Computed values

PBE0@PBE predicts that Sr2ZrSnO6 (I4/m) has a computed band gap of 6.79 eV.

PBEsol gives LiGa3 (Pm-3m) (constrained to the LiAl3 lattice) a computed band gap of 0.00 eV.

HSE06@PBE gives ordered AlP0.5As0.5 (P-4m2) a computed band gap of 1.89 eV.

PW91 predicts that PbSnBi2 (P3m1) has a computed band gap of 0.00 eV.

r2SCAN+D4 predicts that Al5PAs4 (I-4) (-4.5% biaxial strain in the (001) plane) has a computed band gap of 1.40 eV.

HSE06 gives ordered CdSe0.4Te0.6 (I-4m2) a computed band gap of 1.43 eV. In experiments on CdSe0.4Te0.6 (alloy), the band gap is 1.32 eV (minimum of gap versus composition).

GW (G0W0@PBEsol) gives hexagonal sodium antimonide (P63/mmc) a computed band gap of 1.02 eV. Experiment gives Na3Sb (P63/mmc) a band gap of 1.1 eV (α).

LDA gives Cu2CdSnO4 (P312) (biaxially strained by +2% in the (10-10) plane) a computed band gap of 0.00 eV.

WC predicts that Ta6CN2 (P312) (biaxially strained by +1.6% in the (10-10) plane) has a computed band gap of 0.00 eV.

PBE gives ZnTi2P2Cl2 (Cm) a computed band gap of 0.00 eV.

PBE0 predicts that SnHfO4 (Cmmm) has a computed band gap of 4.78 eV.

PBE0@PBE predicts that ordered GaP0.5As0.5 (P-4m2) has a computed band gap of 2.63 eV. Experiment gives GaP0.5As0.5 (alloy, F-43m) a band gap of 2.0 eV (300 K).